Simulation summary

compound; symmetry; functional; result; experiment
YScO3; R3c; r²SCAN; computed least direct gap 5.14 eV; -
AgMgAlF₆; P4/nmm; r²SCAN; "density 4.15 g/cm³; cohesive energy 4.70 eV/atom"; -
FeB4; P42/nmc; PBE; volume 6.8 Å³ per atom; FeB4 (Pnnm): volume 7.28 Å³/atom (diffraction)
Ti₃VO₈; C222; r²SCAN; "largest atomic moment 0.79 μB; magnetisation 0.00 T; size of the spin polarisation at Fermi level 30 %; lead of parallel spins over the best other order -12 meV per magnetic atom"; -
Bi2TeS2; R3m; r²SCAN+D4; energy of formation -0.38 eV per atom; -
PtSiS; Pbca; r²SCAN; "density 8.50 g/cm³; cohesive energy 5.26 eV/atom"; -
LuIrGe; P6̄2m; r²SCAN; net moment 0.00 μB per atom; -
UO3; Cmmm; HSE06; computed least direct gap 3.48 eV; UO3 (P21): band gap 2.17 eV (experimental value quoted from Idriss)
Si(CN₂)₂; Pn3̄m; r²SCAN; volume 20.9 Å³ per atom; -
LiNbO3-type LiTaO₃; -; HSE06; "computed least direct gap 5.45 eV; density 7.45 g/cm³; energy above competing phases -38 meV/atom"; smallest direct gap 4.9 eV (298 K), density 7.45 g/cm³ (trigonal, single crystal, 298 K)
KLi₂PS₄; I4̄2m; HSE06; computed least direct gap 3.47 eV; -
Pr4Cu2O7; C2/m; r²SCAN; volume 15.2 Å³ per atom; -
NaCr3S3; P63/m; r²SCAN+rVV10; "density 3.62 g/cm³; energy above competing phases 106 meV/atom; cohesive energy 3.97 eV/atom"; -
NbMnC2; P-6m2; PBE; volume 9.8 Å³ per atom; -
Na₆MgSeS₃; Cmc2₁; r²SCAN; net moment 0.00 μB per atom; -
CrThN₃; P4mm; r²SCAN; "largest atomic moment 0.79 μB; magnetisation 0.00 T; lead of parallel spins over the best other order -63 meV per magnetic atom"; -
CrReB; Cmc2₁; r²SCAN; "largest atomic moment 0.86 μB; magnetisation 0.11 T; size of the spin polarisation at Fermi level 3 %; lead of parallel spins over the best other order -0.1 meV per magnetic atom"; -
Sr₂LuSbO₆; R3̄; r²SCAN; computed band gap 4.39 eV; -
ordered Sr₀.₅Ca₀.₅NbO₃; Pmn2₁; r²SCAN; "density 5.36 g/cm³; energy above competing phases 57 meV/atom; cohesive energy 6.44 eV/atom; states at Fermi level 0.31 per eV per atom"; -
BaMg₅P₄; P2₁/m; r²SCAN+rVV10; volume 22.3 Å³ per atom; -
NbTcO₄Cl₄; Amm2; r²SCAN+rVV10; net moment 0.00 μB per atom; -
EuGe; Cmcm; r²SCAN+rVV10; energy of formation -0.84 eV per atom; -
Be₇P₂Se₄; P4̄m2; r²SCAN; net moment 0.00 μB per atom; -
CsWCl₄; P4/mmm; r²SCAN+U+rVV10; net moment 0.00 μB per atom; -